antiperovskite Ca3NBi
functional: PBE
density: 4.795 g/cm³
mean distance to the nearest neighbour: 2.662 Å
lattice constant a: 4.917 Å
mean distance from the Bi site to its 12 nearest neighbours: 3.477 Å
experimental value: a = 4.888 Å (powder X-ray diffraction)